According to GGA-PBEsol, a two-dimensional crystal of triclinic CuC2N2S2 (P-1) (1L) (remark: not the ground state; doubtful: the run may have ended in a false, metastable or unconverged electronic or spin state) has a magnetic moment of 0.05 μB per atom. According to GGA-PBE, a (110) slab of iron platinum (approximately 8 Å thick, with Mo on the outermost Fe sites) (remark: doubtful) has a work function of 4.82 eV. At the HSE06@PBE level, the (001) surface of Ge2Si (C2/c) (6.5 Å film, hydrogen-capped) shows an electron affinity of 3.20 eV. According to optB88-vdW, the rhombohedral InBP2 (11-20) surface (R3m) (d_slab = 5.4 Å) has an electron affinity of 4.27 eV. According to MACE-MPA-0 (machine-learned potential), half-Heusler ScPtSb has a shear modulus (Hill average) of 50.03 GPa, a Young's modulus (Hill average) of 130.9 GPa, an elastic constant C11 of 168.9 GPa, an elastic constant C12 of 86.33 GPa, an elastic constant C44 of 56.87 GPa and a Poisson's ratio (Hill average) of 0.308. According to SevenNet-l3i5 (machine-learned potential), Cd3SSeTe (Imm2) has a volume of 30.6 Å³ per atom. At the r²SCAN level, a substitutional P impurity at the Ge site in cubic Sn5Ge3 (P-43m) (1/12 substitution) shows a substitution energy of 0.33 eV. At the HSE06@PBE level, the wurtzite zinc monosulfide (11-20) surface (P6_3mc) (d_slab = 7.7 Å) shows an electron affinity of 3.29 eV. Experiment gives ZnS (zincblende, F-43m) an electron affinity of 3.9 eV. According to GGA-PBE, a substitutional Sb impurity at the Ti site in rhombohedral barium metatitanate (1/7 substitution) (remark: doubtful: it includes the strain energy of another functional's geometry) has a substitution energy of 5.97 eV. According to GGA-PBEsol, γ-trisilicon tetranitride (Fd-3m) has a lattice constant a of 7.766 Å, a density of 3.979 g/cm³, a mean distance to the nearest neighbour of 1.811 Å and a mean distance from Si to its 4 nearest neighbours of 1.851 Å. When it is measured, a = 7.738 Å (cubic spinel (gamma), powder, quoted from earlier experiment) and the density is 4.03 g/cm³ (γ, spinel). At the GGA-PBE level, the monoclinic gold monoselenide (010) surface (C2/m) (d_slab = 3.7 Å) shows a work function of 4.39 eV. According to GGA-PBEsol, Hf substituting for Sc (site 3 of 4) in YSc4InN6 (Cm) (1 in 8) has a substitution energy of -0.15 eV. According to r²SCAN, the rhombohedral antimony arsenide (11-20) surface (R3m) (d_slab = 6.1 Å) has a mean distance to the nearest neighbour of 2.563 Å, a distance between the film's outermost nuclei of 3.859 Å and a shortest distance between two atoms of 2.465 Å. At the GGA-PBEsol level, ilmenite-type lithium metatantalate shows a bulk modulus of 90 GPa. In experiments on LiTaO3 (trigonal, R3c), the bulk modulus is 126.36 GPa (298 K, Hill average of measured adiabatic single-crystal elastic constants). At the LDA level, the (100) surface of CaMgH4 (P21/m) (5.8 Å film) shows an ionization energy of 5.35 eV. At the GGA-PBEsol level, the hexagonal BaTaS3 (10-10) surface (P6_3/mmc) (d_slab = 18.0 Å) (remark: doubtful) shows a density of states within about 0.2 eV of the Fermi level of 0.266 states/eV per atom. According to TPSS, monoclinic ZrTa7C8 (P2/m) has a density of states within about 0.4 eV of the Fermi level of 0.313 states/eV per atom. According to GGA-PBEsol, the zinc-blende aluminum monophosphide (110) surface (F-43m) (d_slab = 11.7 Å) has an ionization energy of 5.72 eV. According to GGA-PBE, orthorhombic In4Ga4P2SbAs5 (Fmm2) has a formation energy of -0.25 eV per atom. According to GGA-PBEsol, monoclinic HfZrNbN3 (C2) has a lattice constant a of 5.466 Å, a lattice constant b of 9.535 Å, a lattice constant c of 3.164 Å, a density of 9.988 g/cm³, a mean distance to the nearest neighbour of 2.213 Å and a mean distance from Nb to its 6 nearest neighbours of 2.251 Å. At the GGA-PBE level, the rhombohedral CdSnSb2 (11-20) surface (R3m) (d_slab = 4.6 Å) shows an electron affinity of 4.17 eV. According to GGA-PBE, rhombohedral MgNiO2 (R-3m) has a largest spin moment on one atom of 1.551 μB. According to r²SCAN, a two-dimensional crystal of Mo4Te7Se (remark: doubtful) has an electron affinity of 4.01 eV. According to GGA-PBEsol, the (0001) surface plane of quartz (silicon(IV) oxide) (P3_221) (d_slab = 7.3 Å) has an ionization energy of 8.50 eV. As measured, SiO2 (amorphous) has an ionisation energy of 9.4 eV. According to rev-vdW-DF2, the neutral N vacancy (next to 3 Mo and 1 W) in trigonal WMoN2 (P3m1) (36-atom host supercell) has a density of states within about 0.4 eV of the Fermi level of 0.663 states/eV per atom. According to LDA, the rhombohedral ScGaN2 (11-20) surface (R-3m) (d_slab = 6.2 Å) has an ionization energy of 4.32 eV. According to GGA-PBEsol, a neutral Hf-on-Ti antisite in HfTiN2 (P4/mmm) (32-atom cell) has a mean outward shift of the defect site's first shell of neighbours of 0.022 Å and a largest shift of a host atom of 0.055 Å. According to GGA-PBE, neutral interstitial F in zinc-blende SiGe (supercell of 32 atoms, under silicon-rich conditions) (remark: doubtful: it includes the strain energy of another functional's geometry) has a formation energy of -1.11 eV. At the HSE level, trigonal SnPb2SeTe2 (P-3m1) shows a calculated band gap of 0.56 eV. According to revPBE, the monoclinic Cd2P3I (001) surface (C2/c) (d_slab = 14.7 Å) (remark: doubtful: it includes the strain energy of another functional's geometry) has a surface energy of 0.58 J/m². At the r²SCAN level, a neutral O vacancy (next to 2 Al and 1 Ge) in Ga2Al2GeO8 (C2/m) (26-atom cell, from the pure elements) shows a formation energy of 5.78 eV. At the r2SCAN+D3(BJ)-ATM level, the orthorhombic Mg3Cd2O5 (010) surface (Immm) (d_slab = 6.7 Å) shows a surface energy of 0.99 J/m².